{"compound": "rhombohedral KInO2", "space_group": "#166", "method": "r²SCAN", "cell volume per atom [Å³/atom]": 14.6}
{"compound": "Rh4Ru", "space_group": "R-3m", "method": "PET-OMat-S (machine-learned potential)", "cell volume per atom [Å³/atom]": 14.0}
{"compound": "LaTaO4", "space_group": "Cmc21", "system": "-1.5% uniaxial strain along [100]", "method": "r²SCAN", "cell volume per atom [Å³/atom]": 13.6, "experiment": "unstrained LaTaO4 (Cmc21): volume 13.72 Å³/atom (diffraction)"}
{"compound": "tetragonal TaPd6Zn", "space_group": "#123", "method": "r²SCAN", "cell volume per atom [Å³/atom]": 14.9}
{"compound": "C46H26Br6N8O12", "space_group": "P-1", "system": "at 1.5 GPa", "method": "r2SCAN+D3(BJ)", "cell volume per atom [Å³/atom]": 10.4}
{"compound": "cubic barium calcium tungstate", "method": "r²SCAN", "cell volume per atom [Å³/atom]": 14.9, "experiment": "Ba2CaWO6 (I4/m): volume 14.76 Å³/atom (diffraction)"}
{"compound": "tetragonal ZrGa3", "space_group": "#139", "method": "OFR2", "cell volume per atom [Å³/atom]": 16.9, "experiment": "volume 17.21 Å³/atom (diffraction)"}
{"compound": "Cu3AuZn", "space_group": "C2/c", "method": "r²SCAN", "cell volume per atom [Å³/atom]": 13.2}
{"compound": "orthorhombic Ta6V2Pd", "space_group": "#71", "method": "HSE", "cell volume per atom [Å³/atom]": 16.6}
{"compound": "Ni9ZnSb2", "space_group": "P4/mmm", "method": "r²SCAN", "cell volume per atom [Å³/atom]": 12.0}
{"compound": "V2Ir3Cd", "space_group": "P4/mmm", "method": "r²SCAN", "cell volume per atom [Å³/atom]": 14.8}
{"compound": "C6H4F8N2O6", "space_group": "P-1", "system": "+0.8% biaxial strain in the (100) plane", "method": "HSE06+D3", "cell volume per atom [Å³/atom]": 10.9, "experiment": "unstrained C6H4F8N2O6 (P-1): volume 11.69 Å³/atom (293 K, diffraction)"}